{"formula": "chalcostibite copper antimony disulfide", "sg": "Pnma, orthorhombic", "xc": "r2SCAN+rVV10", "net magnetic moment [μB per atom]": 0.00}
{"formula": "Tl₂CuTaSe₄", "sg": "Fddd, orthorhombic", "xc": "DFT-PBE", "mean electron effective mass [electron masses]": 1.08}
{"formula": "delta-Ni₃Sb", "measured": "volume 13.02 Å³/atom (diffraction)", "xc": "DFT-r2SCAN", "volume [Å³ per atom]": 12.5}
{"formula": "ScNb₄GaSi₃", "sg": "P2₁, monoclinic", "case": "substrate: sapphire(1-102)", "xc": "DFT-r2SCAN", "strain at the best simple match to sapphire(1−102) [%]": 5.9}
{"formula": "Cs2MgHgBr6", "sg": "Fm-3m", "xc": "r2SCAN+rVV10", "formation energy [eV per atom]": -1.51}
{"formula": "barium zincate (BaZnO₂)", "sg": "P3₂21, trigonal", "xc": "r2SCAN+rVV10", "calculated band gap [eV]": 2.81}
{"formula": "barium imide (BaNH)", "sg": "I4mm, tetragonal", "xc": "the Bethe-Salpeter equation (on r2SCAN's bands)", "binding energy of the lowest singlet exciton by the Bethe-Salpeter equation [eV]": 0.263, "height of the first bright exciton above the lowest singlet [meV]": 0.000, "total oscillator strength of the first bright exciton [per nm³]": 0.51}
{"formula": "NbPdZn₂", "sg": "Fm-3m, cubic", "case": "compare: mixture", "xc": "DFT (LDA)", "volume in LDA [Å³ per atom]": 14.18, "formation energy in LDA [eV per atom]": -0.155, "largest moment on an atom in LDA [μB]": 0.00}